Calculated properties

[DFT-PBEsol] Cu4Ti3 in I4/mmm, +1.5% axial strain in the [110] direction: density of electronic states g(E) within roughly 0.2 eV on either side of the Fermi level = 0.558 states/eV per atom, spin polarization near the Fermi level = 4.33 %, maximum spin magnetic moment on a single atom = 0.212 Bohr magnetons, strain-induced change in total energy = 1.829 meV per atom, applied uniaxial stress (σ > 0 for tension) = 3.425 GPa [experiment: unstrained Cu4Ti3 (I4/mmm): ordered moment = 0.17 μB (single crystal, for Ti, 5 K, single-crystal neutron diffraction)]
[DFT-PBEsol] PtSiZn2 in P6_3/mmc (remark: doubtful: the k-mesh, or the interpolation on it, may be too coarse): density of electronic states g(E) within roughly 0.2 eV on either side of the Fermi level = 0.215 states/eV per atom
[DFT-PBEsol] IrV5 in Cmmm, 6 GPa: density of electronic states g(E) within roughly 0.2 eV on either side of the Fermi level = 0.752 states/eV per atom
[GFN1-xTB (tight binding)] platinum sesquisulfide in R-3m, 4.5 GPa: density of electronic states g(E) within roughly 0.2 eV on either side of the Fermi level = 0.273 states/eV per atom
[DFT-PBEsol] MnS2Te in R-3m, -1% isotropic strain within the (0001) plane: density of electronic states g(E) within roughly 0.2 eV on either side of the Fermi level = 0.678 states/eV per atom, average Fermi velocity = 4.034 10⁵ m/s, spin polarization near the Fermi level = -38.32 %, maximum spin magnetic moment on a single atom = 2.035 Bohr magnetons, uniaxial magnetocrystalline anisotropy constant K_u (positive for easy axis) = -1.087 MJ/m³, orbital part of the moment on the most strongly magnetic element = 0.013 Bohr magnetons
[SG4] BaAg2Pd in Cmcm, +0.8% biaxial strain in the (100) plane: density of electronic states g(E) within roughly 0.2 eV on either side of the Fermi level = 0.379 states/eV per atom, strain-induced change in total energy = 0.363 meV per atom, mean in-plane stress σ_∥ (positive = tensile) = 0.443 GPa
[hybrid DFT (HSE06)] LaNi2Sb2 in I4/mmm: density of electronic states g(E) within roughly 0.2 eV on either side of the Fermi level = 0.292 states/eV per atom
[hybrid DFT (HSE06)] GaPd2Sc3Sn3 in P-6, in the Sc3Pd2Al3Ga lattice: density of electronic states g(E) within roughly 0.2 eV on either side of the Fermi level = 0.217 states/eV per atom
[DFT (r2SCAN)] CoHf5Os4 in P4/mmm: density of electronic states g(E) within roughly 0.2 eV on either side of the Fermi level = 0.317 states/eV per atom
[DFT (r2SCAN)] CoMn3Ni4 in I4/mmm: density of electronic states g(E) within roughly 0.2 eV on either side of the Fermi level = 0.666 states/eV per atom, spin polarization near the Fermi level = -20.25 %, maximum spin magnetic moment on a single atom = 3.409 Bohr magnetons
[DFT-PBEsol] PbCu3S2Se2 in Fmm2: density of electronic states g(E) within roughly 0.2 eV on either side of the Fermi level = 0.527 states/eV per atom
[hybrid DFT (HSE06)] AgAu4Sn3Sr2 in P-4m2, ε_biax = +2% in the (001) plane, all other strains zero: density of electronic states g(E) within roughly 0.2 eV on either side of the Fermi level = 0.310 states/eV per atom, strain-induced change in total energy = 7.820 meV per atom, mean in-plane stress σ_∥ (positive = tensile) = 2.428 GPa
[WC] MgPd3 in Pmmn, 6 GPa: density of electronic states g(E) within roughly 0.2 eV on either side of the Fermi level = 0.688 states/eV per atom
[PBEsol+SOC] Au4PtSr in P-6m2, in the SrPtCu4 lattice: density of electronic states g(E) within roughly 0.2 eV on either side of the Fermi level = 0.196 states/eV per atom
[r2SCAN+D3(BJ)] Se6SnTi2 in P-31m, applied [11-20]–[1-100] shear of +1.2%: density of electronic states g(E) within roughly 0.2 eV on either side of the Fermi level = 0.210 states/eV per atom, strain-induced change in total energy = 0.351 meV per atom, shear stress τ = 0.397 GPa
[DFT-PBEsol] Ag2Al3Ni in P3m1: density of electronic states g(E) within roughly 0.2 eV on either side of the Fermi level = 0.390 states/eV per atom
[DFT (r2SCAN)] Cr3Ge2V3 in Pmm2, applied [010]–[001] shear of +3%: density of electronic states g(E) within roughly 0.2 eV on either side of the Fermi level = 0.460 states/eV per atom, strain-induced change in total energy = 4.028 meV per atom, shear stress τ = 3.492 GPa
[BLYP] B2PbSe6Sr in R-3: density of electronic states g(E) within roughly 0.2 eV on either side of the Fermi level = 0.629 states/eV per atom
[DFT (LDA)] Al3Si2Y2 in C2/m, -2.4% isotropic strain within the (100) plane: density of electronic states g(E) within roughly 0.2 eV on either side of the Fermi level = 0.298 states/eV per atom
[DFT-PBEsol] Cu2Pd2Sn in C2/m, ε_biax = +3% in the (001) plane, all other strains zero: density of electronic states g(E) within roughly 0.2 eV on either side of the Fermi level = 0.409 states/eV per atom, strain-induced change in total energy = 25.49 meV per atom, mean in-plane stress σ_∥ (positive = tensile) = 8.825 GPa
[SOGGA11] NiPdPt2Sc4 in R-3m, 4 GPa: density of electronic states g(E) within roughly 0.2 eV on either side of the Fermi level = 0.630 states/eV per atom
[WC] NpAsS in P4/nmm: density of electronic states g(E) within roughly 0.2 eV on either side of the Fermi level = 1.710 states/eV per atom, spin polarization near the Fermi level = 86.56 %, maximum spin magnetic moment on a single atom = 3.378 Bohr magnetons
[DFT-PBEsol] AlGe2Mo2Ni3W in Pm: density of electronic states g(E) within roughly 0.2 eV on either side of the Fermi level = 0.892 states/eV per atom
[DFT (r2SCAN)] AlCoCu in I4mm: density of electronic states g(E) within roughly 0.2 eV on either side of the Fermi level = 0.432 states/eV per atom, average Fermi velocity = 4.370 10⁵ m/s
[DFT (LDA)] NbW3 in Cmcm (remark: doubtful): density of electronic states g(E) within roughly 0.2 eV on either side of the Fermi level = 0.366 states/eV per atom
[DFT-PBEsol] Cu2PdTe6 in P-31m, +1.5% isotropic strain within the (0001) plane: density of electronic states g(E) within roughly 0.2 eV on either side of the Fermi level = 0.516 states/eV per atom, strain-induced change in total energy = 3.367 meV per atom, mean in-plane stress σ_∥ (positive = tensile) = 1.597 GPa
[DFT (r2SCAN)] C2CuSc2 in C2/m, -1% axial strain in the [001] direction: density of electronic states g(E) within roughly 0.2 eV on either side of the Fermi level = 0.350 states/eV per atom, strain-induced change in total energy = 0.427 meV per atom, applied uniaxial stress (σ > 0 for tension) = -0.912 GPa
[hybrid DFT (HSE06)] AlNZr3 in Cmcm, +2% axial strain in the [010] direction: density of electronic states g(E) within roughly 0.2 eV on either side of the Fermi level = 0.396 states/eV per atom
[rev-vdW-DF2+SOC] CrCu2I6 in R3: density of electronic states g(E) within roughly 0.2 eV on either side of the Fermi level = 0.737 states/eV per atom, maximum spin magnetic moment on a single atom = 2.944 Bohr magnetons, highest atom-resolved orbital moment m_L in absolute value = 0.025 Bohr magnetons
[LAK] InNiY in P-62m: density of electronic states g(E) within roughly 0.2 eV on either side of the Fermi level = 0.737 states/eV per atom
[vdW-DF2] AuCrPPt4 in P4/mmm: density of electronic states g(E) within roughly 0.2 eV on either side of the Fermi level = 0.681 states/eV per atom, spin polarization near the Fermi level = 63.62 %, maximum spin magnetic moment on a single atom = 3.387 Bohr magnetons
[BLYP] AgAuIn2 in P3m1: density of electronic states g(E) within roughly 0.2 eV on either side of the Fermi level = 0.392 states/eV per atom